DFT results

Task: estimate the DFT (PBE) result for Ga<sub>16</sub>Ni<sub>7</sub>Ti<sub>6</sub> [Fm-3m].
Answer: largest spin moment on one atom 0.000 μB

Task: estimate the DFT (PBE) result for a two-dimensional structure of MnMgCl<sub>4</sub>.
Answer: largest spin moment on one atom 4.453 μB

Q: What does PBE0 give for MnCl2 [P42/nmc] (remark: not the ground state)?
A: The largest spin moment on one atom is 4.546 μB.

Task: estimate the vdW-DF-C09 result for MnP-type FeP [Pnma].
Answer: largest spin moment on one atom 0.554 μB
Experimentally, it has an ordered moment of 0.37 μB (for Fe, 4.2 K, Fe II site).

Q: What does PBE+rVV10L+U give for MnS [R-3m] (-0.8% uniaxial strain along [0001])?
A: The largest spin moment on one atom is 4.526 μB, the energy relative to the unstrained cell is 0.407 meV/atom and the uniaxial stress, positive in tension is -0.842 GPa.
When unstrained MnS (α, Fm-3m) is measured, the ordered moment is 5 μB (for Mn, 4.2 K).

Task: estimate the vdW-DF result for LiAsCr<sub>4</sub>O<sub>8</sub> [I-4m2].
Answer: largest spin moment on one atom 2.670 μB

Task: estimate the DFT (PBEsol) result for Sb<sub>2</sub>RuFeO<sub>6</sub> [C2/m] (10 GPa) (remark: doubtful).
Answer: largest spin moment on one atom 1.978 μB

Task: estimate the DFT (PBEsol) result for FeCl<sub>3</sub> [Pm-3m] (6 GPa).
Answer: largest spin moment on one atom 3.425 μB
When FeCl3 (R-3) at ambient pressure is measured, the ordered moment is 4.3 μB (for Fe, 4.2 K, neutron diffraction).

Q: What does DFT (PBE) give for LaMn5P3 [Cmcm]?
A: The largest spin moment on one atom is 1.810 μB.

Task: estimate the DFT (PBE) result for Ni<sub>2</sub>Co<sub>4</sub>Mo<sub>6</sub>C [Fd-3m].
Answer: largest spin moment on one atom 0.000 μB

Q: What does hybrid DFT (HSE06) give for a two-dimensional structure of RuIrCl<sub>6</sub> (uniaxial strain ε<sub>xx</sub> = -1%, x ∥ shortest lattice vector)?
A: The largest spin moment on one atom is 0.882 μB.

Task: estimate the DFT (r2SCAN) result for Sn<sub>2</sub>FeNaO<sub>6</sub> [C2/c] (remark: not the ground state).
Answer: largest spin moment on one atom 4.122 μB